DFT results

HfTiSe2TeS (P3m1), 1 + 1 superlattice by r2SCAN+D3(BJ) -> volume 24.2 Å³ per atom
L12 Fe3Pt (Pm-3m) by PET-OMat-S (machine-learned potential) -> volume 13.1 Å³ per atom [expt.: volume 14.49 Å³/atom (diffraction)]
HfSe₂, two-dimensional crystal, 2L, parallel, top-layer Se over bottom-layer Hf by PBE+D3(BJ) -> lattice constant a 3.728 Å, mean distance to the nearest neighbour 2.673 Å, height between the outermost atoms 9.448 Å, spacing of the two layers' centres 6.276 Å
Al₃Ga₃Sb₂As₄ (#6), (1+1) SL by DFT-PBE -> density 4.469 g/cm³, mean distance to the nearest neighbour 2.516 Å, lattice constant a 7.230 Å, lattice constant b 4.179 Å, lattice constant c 10.25 Å, β of the conventional cell 90.09 °